Crystal & Space group & System & Method & Remark & Result & observed \\
\hline
S2SeZn3 (11-20) surface & P3m1, #156 & 5.8 Å thick & PBE+D3(BJ) & - & CBM depth below vacuum 3.6 eV & - \\
MoSe4W & P-3m1, #164 & neutral selenium-on-tungsten antisite, vs. pure elements, 36 atoms/cell & optB88-vdW & doubtful: it includes the strain energy of another functional's geometry & formation energy E_f 5.0 eV & - \\
TaNbO5 & Cm & neutral Ta vacancy, 28-atom cell, from the pure elements & PBE & doubtful & formation energy E_f 17.6 eV & - \\
AsBrTa & - & substitutional germanium impurity at the arsenic site in a sheet, 14.3% Ge doping & PBEsol & doubtful & vacuum work function 3.8 eV & - \\
OZr3 & P6_322, #182 & neutral oxygen self-interstitial, 24-atom supercell, Zr-rich conditions & PBEsol & - & formation energy E_f 0.3 eV & - \\
AlInP2 & Cm, #8 & - & PBEsol & - & volume 23 Å³/atom & - \\
hcp Hf (0001) surface & - & 22.7 Å thick & PBE & - & vacuum work function 4.4 eV & Hf (hcp, P63/mmc): work function = 3.9 eV (photoemission) \\
C3GeSi3Sn & P3m1, #156 & substitutional aluminum impurity at the germanium site, substituted fraction x = 1/4 & SCAN & - & density of states N(E) averaged over approximately E_F ± 0.4 eV 0.137 states/eV per atom & - \\
In3Al5N8 & Pm & Ti substituting for In (site 1 of 3), 1 in 6 & HSEsol & - & calculated maximum bandgap in the neighbourhood of the Fermi energy 2.283 eV; calculated E_LUMO − E_HOMO 0.397 eV; net spin magnetization integrated over the cell 1 μ_B; maximum site-projected spin moment 0.660 μ_B & - \\
LiSi2N3 & Cmc21 & - & PBE & - & a-axis length 9.266 angstrom; b 5.324 angstrom; lattice parameter c 4.812 angstrom & a = 9.213, b = 5.298, c = 4.78 Å (293 K, powder XRD, on the paper's own axes) \\
Al2GaIn3S3Se3 & Cm, #8 & - & PBE+D3(BJ) & - & hole eff. mass (directional harmonic avg.) 0.332 m0; ΔH_mix relative to InGaSSe (P3m1) and InAlSSe (P3m1) -2.821 meV per atom & - \\
B20 NiSi (0 0 1) surface & P2_13, #198 & 9.0 Å thick & PBE & - & mean nearest-neighbour distance 2.332 angstrom; separation of the film's two opposite outermost atomic planes 7.722 angstrom; minimum atomic pair distance r_min 2.279 angstrom & - \\
FeNbTe3 & P2_1/m, #11 & 2D form, layer count 2 & PBE+D3(BJ) & - & magnetization M 0.4 μ_B/atom & - \\
Mg2SnSiN4 & I-4 & - & PET-OMAD-S (machine-learned potential) & without LO-TO splitting & maximum zone-center phonon frequency (no LO-TO splitting) 757 cm⁻¹ & - \\
Ag4WO4 & I4/mmm & - & LDA & - & enthalpy of formation -0.8 eV atom⁻¹ & - \\
GaInN2 (11-20) surface & R-3m, #166 & 9.4 Å thick & MACE-MPA-0+D3(BJ) (machine-learned potential) & - & E_surf 1.7 J m-2 & - \\